Within SevenNet-0 (machine-learned potential), GaIn6P7 (#160) is found to have a formation energy of -0.23 eV per atom.
Within LDA, pyrite-type PdS2 is found to have a density of states within about 0.4 eV of the Fermi level of 0.551 states/eV per atom, a shear modulus (Hill average) of 25.50 GPa, a Young's modulus (Hill average) of 71.71 GPa, an elastic constant C11 of 147.2 GPa, an elastic constant C12 of 116.9 GPa and an elastic constant C44 of 36.12 GPa.
Within r2SCAN+rVV10, GeO4Si (#186) is found to have a volume of 18.7 Å³ per atom.
Within PBEsol, AlN is found to have a static dielectric constant of 8.6. Experiment gives AlN (P63mc) a static permittivity of 8.9 (at 1 GHz).
Within RPBE, Fe3Sn (#194) (AFM stacking of FM (0001) layers) (remark: doubtful: it includes the strain energy of another functional's geometry) is found to have an energy relative to the ferromagnetic start of 203.2 meV per Fe atom.
Within HSE06, a nanosheet of MgO is found to have a calculated band gap of 4.28 eV.
B2LaNi8Y (#191) was studied in PBE, where its formation energy equals -0.47 eV per atom.
Within PBE, O3ScY (#155) is found to have a formation energy of -3.49 eV per atom.
Within PBEsol, C6Nb2TaV3 (#174) is found to have a lattice constant a of 5.140 Å, a lattice constant c of 5.791 Å, a density of 7.413 g/cm³, a mean distance to the nearest neighbour of 2.038 Å, a shortest distance from Ta to its first shell of neighbours of 2.225 Å and a longest distance from Ta to its first shell of neighbours of 2.225 Å.
Within PBEsol, Ba2O6PbSn (#123) (under uniaxial strain of -1% in the [110] direction) (remark: doubtful: the average over energy may be far from the value at the Fermi level itself, and can even change the other way) is found to have a density of states within about 0.2 eV of the Fermi level of 0.206 states/eV per atom.
Within MACE-MPA-0 (machine-learned potential), rhombohedral BiFeO3 (at p = 2 GPa) is found to have a volume of 12.9 Å³ per atom. In the lab, BiFeO3 (R3c) at ambient pressure shows a volume of 12.48 Å³/atom (diffraction).
Within PBEsol, Al2LaO6Ti (#125) is found to have a density of states within about 0.4 eV of the Fermi level of 0.220 states/eV per atom and a largest spin moment on one atom of 0.757 μB.
wurtzite InSb (biaxially strained by -1% in the (0001) plane) was studied in AM05, where its volume equals 34.9 Å³ per atom. Experiment gives unstrained InSb (F-43m) a volume of 33.98 Å³/atom (diffraction).
B1 INa (at p = 4 GPa) was studied in LDA, where its volume equals 26.7 Å³ per atom. Measurements on INa (Fm-3m) at ambient pressure find a volume of 33.90 Å³/atom (diffraction).
Within PET-OMAD-S (machine-learned potential), Sn2SeTe (R-3m) is found to have a lowest optical phonon at the zone centre (negative if imaginary) of 28.78 cm⁻¹.
Within PBE, a nanosheet of GaSbSeTe2 (remark: doubtful) is found to have an ionization energy of 5.12 eV.
Within MACE-MPA-0 (machine-learned potential), AlFeO3 (R3c) (remark: not the ground state) is found to have a lowest optical phonon at the zone centre (negative if imaginary) of 179.8 cm⁻¹.
Within revPBE, BaHf2O6Sr (#123) is found to have a calculated smallest direct gap of 4.061 eV.
Within r²SCAN, berthierite (FeS4Sb2) is found to have a longest distance from Fe to its first shell of neighbours of 2.387 Å.
Ag5HgO6V (#163) was studied in r²SCAN, where its magnetic moment equals 0.00 μB per atom.
Within PBE+D3(BJ), Mo3S8V (#25) (biaxially strained by +1% in the (010) plane) is found to have a density of states within about 0.4 eV of the Fermi level of 0.240 states/eV per atom, an energy relative to the unstrained cell of 2.876 meV/atom and a mean in-plane stress, positive in tension of 2.632 GPa.
Within LDA, Fe5Ni3 (#65) (biaxially strained by -1.2% in the (100) plane) is found to have a magnetic moment of 1.01 μB per atom. In the lab, unstrained Fe0.625Ni0.375 (alloy) shows a saturation moment per atom of 1.914 μB (2 K, mean moment, mainly fcc).
P4S5 (P21/m) (+3.6% shear strain between [100] and [010]) was studied in PBE0@PBE, where its calculated smallest direct gap equals 3.852 eV.
Within PBEsol, Cd5HgSe3Te3 (#8) (uniaxial strain ∥ [100]: +1%, transverse dimensions constant) is found to have a mean distance to the nearest neighbour of 2.689 Å, a shortest distance from Te to its first shell of neighbours of 2.782 Å and a longest distance from Te to its first shell of neighbours of 2.823 Å.
Within LDA, a nanosheet of S2V is found to have a density of states within about 0.2 eV of the Fermi level of 0.764 states/eV per atom and a largest spin moment on one atom of 0.000 μB.
Within PBE, Mg2SnGeN4 (Pc) (-1% uniaxial strain along [001]) is found to have a calculated smallest direct gap of 2.006 eV.
SrCdDySbO6 (F-43m) was studied in MACE-MPA-0 (machine-learned potential), where its formation energy equals -2.26 eV per atom.
Within PBE, SnHfSi2O8 (P3m1) is found to have an electron effective mass of 1.01 electron masses.
HfO4Zr (#88) was studied in PBEsol (remark: without LO-TO splitting), where its highest zone-center phonon equals 699 cm⁻¹.
rock-salt AgBr (Fm-3m) was studied in GW (G0W0@PBE), where its calculated band gap equals 1.74 eV. Measurements on it find a band gap of 2.5 eV (powder, UV-vis diffuse reflectance).
Within PET-OMat-S (machine-learned potential), BaSn (#63) is found to have a formation energy of -0.71 eV per atom.
Within PBEsol, Cd4S3Te5Zn4 (#156) is found to have a density of 5.459 g/cm³, a mean distance to the nearest neighbour of 2.551 Å, a lattice constant a of 4.245 Å, a lattice constant c of 28.17 Å and a mean distance from the Cd site to its 4 nearest neighbours of 2.702 Å.